Simulation summary

crystal & symmetry & system & experiment & functional & result \\
\hline
4Hb-TaS2 & P63/mmc & - & TaS2 (Fmm2): volume = 35.06 Å³/atom (diffraction) & LDA & volume per atom 18 Å3/atom \\
Cd2 Pb2 S5 Sn1 & I4mm & - & - & PET-OMAD-S (machine-learned potential) & minimum optical phonon frequency ω_min at the Γ point (imaginary modes negative) -28.65 1/cm \\
ordered CaCuAs₀.₅Sb₀.₅ & Ama2 & - & - & PET-OMAD-S (machine-learned potential) & bulk elastic modulus 60 GPa \\
Co1 Cu3 Pt2 & Pmmm & biaxial ε_∥ = +0.5%, (001) plane & - & r²SCAN & magnetic moment 0.4 μB per atom \\
O1 Zn1 & P3m1 & - & O1 Zn1 (hexagonal (C6v), P63mc): electron mass = 0.28 m_e (single crystal) & r²SCAN & electron effective mass m* 0.18 m0 \\
C2 Ge1 Si4 & R3m & biaxial ε_∥ = +0.5%, (0001) plane & - & r²SCAN & DOS within ~0.4 eV of E_F 0.151 states/eV per atom; elastic strain energy 0.475 meV atom⁻¹; average in-plane normal stress (+ tensile, − compressive) 0.994 GPa \\
Ga2B3N3P2 & I-4m2 & - & - & r²SCAN & heat of formation -0.2 eV per atom \\
Ni5 Pt3 & R3m & ferromagnetic & - & PBEsol & heat of formation 0.0 eV per atom \\
Au1 Co1 Ni2 Pd4 & P4mm & - & - & HSE06 & calculated band gap E_g 0.0 eV \\
Ge2 H2 S3 & R3̄ & external pressure of 3 GPa & - & LDA & calculated band gap E_g 1.9 eV \\
C1 Sc2 & P3̄m1 & - & - & HSE06 & DOS within ~0.2 eV of E_F 0.530 states/eV per atom; mean Fermi velocity ⟨v_F⟩ 2.731 10⁵ m/s \\
Cs1 I6 Rb1 Sn1 & P4/nmm & - & - & LDA & volume per atom 40 Å3/atom \\
Ca2 Mg1 O3 & Immm & - & - & MACE-MPA-0 (machine-learned potential) & heat of formation -2.9 eV per atom \\
orthorhombic-I ZrO2 & Pbca & -0.8% biaxial strain in the (001) plane & unstrained ZrO2 (phase not stated): band gap = 5.8 eV (indirect) & TPSS & calculated band gap E_g 3.9 eV \\
Cu5 Ta1 & Cmmm & - & - & PBEsol & bulk elastic modulus 177 GPa \\
Bi1 Rb2 S4 Y1 & P2/m & - & - & vdW-DF3-opt2 & heat of formation -1.5 eV per atom \\